{"formula": "Dy2Pt3Si5", "sg": "#72", "xc": "r2SCAN meta-GGA", "formation enthalpy [eV per atom]": -1.03}
{"formula": "LiAcBi", "sg": "P-6m2", "xc": "r²SCAN+rVV10", "formation enthalpy [eV per atom]": -0.92}
{"formula": "As5La6Se", "sg": "#12", "xc": "DFT (PBEsol)", "formation enthalpy [eV per atom]": -1.66}
{"formula": "ordered Mg0.75Zn0.25S", "sg": "#215", "xc": "r²SCANh", "formation enthalpy [eV per atom]": -1.50}
{"formula": "FeGaLa2O6", "sg": "#14", "xc": "r²SCAN+U", "formation enthalpy [eV per atom]": -2.95}
{"formula": "Sc2Fe3Ir", "sg": "R-3m", "xc": "r2SCAN meta-GGA", "formation enthalpy [eV per atom]": -0.48}
{"formula": "CrCl2F", "sg": "Immm", "xc": "r²SCAN+U+rVV10", "formation enthalpy [eV per atom]": -1.95}
{"formula": "Al32PN31", "sg": "P-43m", "xc": "r2SCAN meta-GGA", "formation enthalpy [eV per atom]": -1.54}
{"formula": "Hg2BiI", "sg": "P-4m2", "case": "no spin", "xc": "r²SCAN+rVV10", "formation enthalpy [eV per atom]": 0.00}
{"formula": "MgN3Zr2", "sg": "#12", "xc": "r2SCAN meta-GGA", "formation enthalpy [eV per atom]": -1.71}
{"formula": "Cu8IrO40Ti15", "sg": "#1", "xc": "HSE06 hybrid DFT", "formation enthalpy [eV per atom]": -2.40}
{"formula": "TbPO4", "sg": "I41/amd", "xc": "r2SCAN meta-GGA", "formation enthalpy [eV per atom]": -3.31, "expt.": "formation enthalpy = -1969 kJ/mol (powder, 298.15 K, oxide-melt solution calorimetry)"}
{"formula": "Zn2AsN3", "sg": "Cmc21", "xc": "HSE06 hybrid DFT", "formation enthalpy [eV per atom]": -0.02}
{"formula": "AuS4Ta2", "sg": "#44", "xc": "r2SCAN meta-GGA", "formation enthalpy [eV per atom]": -1.01}
{"formula": "In5Sn", "sg": "#65", "xc": "r2SCAN meta-GGA", "formation enthalpy [eV per atom]": 0.04}
{"formula": "B2BaNi5", "sg": "#71", "xc": "r2SCAN meta-GGA", "formation enthalpy [eV per atom]": -0.12}
{"formula": "MnNi2", "sg": "I41/amd", "xc": "r2SCAN meta-GGA", "formation enthalpy [eV per atom]": -0.19}
{"formula": "H4I3NSn", "sg": "#62", "xc": "r²SCAN+rVV10", "formation enthalpy [eV per atom]": -0.51}
{"formula": "double perovskite CoNbO6Sr2", "sg": "#225", "xc": "r²SCAN+U", "formation enthalpy [eV per atom]": -2.80}
{"formula": "cristobalite-type boron phosphate", "xc": "HSE06 hybrid DFT", "formation enthalpy [eV per atom]": -2.42}
{"formula": "CFe3Mo3", "sg": "#227", "xc": "r2SCAN meta-GGA", "formation enthalpy [eV per atom]": 0.00}
{"formula": "NdPdSn", "sg": "#189", "xc": "r2SCAN meta-GGA", "formation enthalpy [eV per atom]": -0.97}
{"formula": "ordered Ba1.75Ca0.25NbVO6", "sg": "#1", "xc": "HSE06 hybrid DFT", "formation enthalpy [eV per atom]": -2.99}
{"formula": "N4Sc5Zr", "sg": "#12", "xc": "r2SCAN meta-GGA", "formation enthalpy [eV per atom]": -1.70}
{"formula": "CuKTe", "sg": "#194", "xc": "r²SCAN+rVV10", "formation enthalpy [eV per atom]": -0.69}
{"formula": "C3In2N6", "sg": "#167", "xc": "r2SCAN meta-GGA", "formation enthalpy [eV per atom]": -0.04}
{"formula": "zircon-type lutetium orthovanadate", "xc": "HSE06 hybrid DFT", "formation enthalpy [eV per atom]": -3.10}
{"formula": "B2Nb3Ru5", "sg": "#127", "xc": "r2SCAN meta-GGA", "formation enthalpy [eV per atom]": -0.52}
{"formula": "CaPdCu", "sg": "Imma", "xc": "r2SCAN meta-GGA", "formation enthalpy [eV per atom]": -0.49}
{"formula": "O5SrZn4", "sg": "#186", "xc": "r2SCAN meta-GGA", "formation enthalpy [eV per atom]": -1.75}
{"formula": "Mn4Co8Ga3Si", "sg": "Pm-3m", "xc": "r2SCAN meta-GGA", "formation enthalpy [eV per atom]": -0.30}
{"formula": "orthorhombic platinum silicide", "sg": "#62", "xc": "DFT-LDA", "formation enthalpy [eV per atom]": -0.74, "expt.": "formation enthalpy = -120 kJ/mol (298.15 K)"}